r2SCAN+rVV10 run on ScH2Br3 (space group P63/mmc) finished: atomic volume = 26 Å3/atom
DFT-r2SCAN run on triclinic Na5BiP4O14 (space group P-1) finished: atomic volume = 13 Å3/atom; vs experiment: volume = 12.68 Å³/atom (diffraction)
DFT-r2SCAN run on monoclinic Ir2RhTe6 (space group C2/m) finished: atomic volume = 24 Å3/atom
DFT-r2SCAN run on orthorhombic ZnMo5Nb6 (space group Immm) finished: atomic volume = 17 Å3/atom
DFT-r2SCAN run on tetragonal Fe6TiGe (space group P4/mmm) finished: atomic volume = 12 Å3/atom
r2SCAN+rVV10 run on Bi2Te3 (space group Fmm2) finished: atomic volume = 36 Å3/atom; vs experiment: Bi2Te3 (R-3m): volume = 33.95 Å³/atom (diffraction)
r2SCAN+U run on orthorhombic FeMgFrF6 (space group Imma) finished: atomic volume = 16 Å3/atom
DFT-r2SCAN run on cubic Ru2TaSc (space group Fm-3m) finished: atomic volume = 16 Å3/atom
DFT-r2SCAN run on orthorhombic ordered Nb3In0.75Ga0.25 (space group Pmmm) finished: atomic volume = 18 Å3/atom
DFT-r2SCAN run on CsZnPO4 (space group Pna21) finished: atomic volume = 17 Å3/atom; vs experiment: volume = 16.83 Å³/atom (diffraction)
DFT-r2SCAN run on monoclinic V4Nb2Ge3C3 (space group C2/c) finished: atomic volume = 13 Å3/atom
DFT-r2SCAN run on tetragonal AcLaO2Se (space group I4mm) finished: atomic volume = 22 Å3/atom
DFT-r2SCAN run on tetragonal PbSrLi2O4 (space group I-42m) finished: atomic volume = 13 Å3/atom
DFT-r2SCAN run on monoclinic IrAg3Br2F6 (space group C2/m) finished: atomic volume = 18 Å3/atom
DFT-r2SCAN run on hexagonal SnAlTi4N2 (space group P-6m2) finished: atomic volume = 14 Å3/atom
r2SCAN+rVV10 run on RbTl2TmI6 (space group R3) finished: atomic volume = 46 Å3/atom